Calculated properties

WGeSi (I4mm) (-0.75% biaxial strain in the (001) plane) was studied in SevenNet-l3i5 (machine-learned potential) (remark: without LO-TO splitting), where its highest-frequency Γ mode without LO–TO splitting equals 417 1/cm.
Within MACE-MPA-0 (machine-learned potential), CuAlO2 (P3m1) (remark: without LO-TO splitting) is found to have a highest-frequency Γ mode without LO–TO splitting of 786 1/cm. Experimentally, CuAlO2 (delafossite, R-3m) has a highest zone-centre phonon of 767 cm⁻¹ (powder, Raman spectroscopy).
Mg2TlAl (F-43m) was studied in PET-OMat-S (machine-learned potential) (remark: without LO-TO splitting), where its highest-frequency Γ mode without LO–TO splitting equals 202 1/cm.
Hf2PtNiGe2 (P-4m2) was studied in PET-MAD-S 1.6 (machine-learned potential) (remark: without LO-TO splitting), where its highest-frequency Γ mode without LO–TO splitting equals 242 1/cm.